Simulation summary

Tl2Pb2Ge2O7 (P-3m1); DFT-r2SCAN; electronic permittivity by r2SCAN: 4.39
TiPN3 (Cc, #9); DFT-r2SCAN; electronic permittivity by r2SCAN: 5.69
Cs2LiYF6 (Fm-3m); DFT-r2SCAN; electronic permittivity by r2SCAN: 2.33
NaCaSb (F-43m, #216); DFT-r2SCAN; electronic permittivity by r2SCAN: 6.04
Cs3Sb2I9 (P-3m1); DFT-r2SCAN; electronic permittivity by r2SCAN: 5.44
K2PtTe2 (Immm); DFT-r2SCAN; electronic permittivity by r2SCAN: 6.46
MgIn2Si2O8 (P21/c, #14); DFT-r2SCAN; electronic permittivity by r2SCAN: 3.07
Na2MgSiS4 (I-4, #82); DFT-r2SCAN; electronic permittivity by r2SCAN: 3.65
La3AgSiS7 (P63, #173); DFT-r2SCAN; electronic permittivity by r2SCAN: 6.50
TlBaScBr6 (P-1, #2); DFT-r2SCAN; electronic permittivity by r2SCAN: 3.87
K4S3Cl2 (Cmc21, #36); DFT-r2SCAN; electronic permittivity by r2SCAN: 3.02
KNaNb2O6 (R3, #146); DFT-r2SCAN; electronic permittivity by r2SCAN: 4.83; vs lab value: KNaNb2O6 (alloy, Amm2): electronic permittivity = 4.8 (99% dense, 295 K, oscillator fit to infrared reflectivity and THz spectra)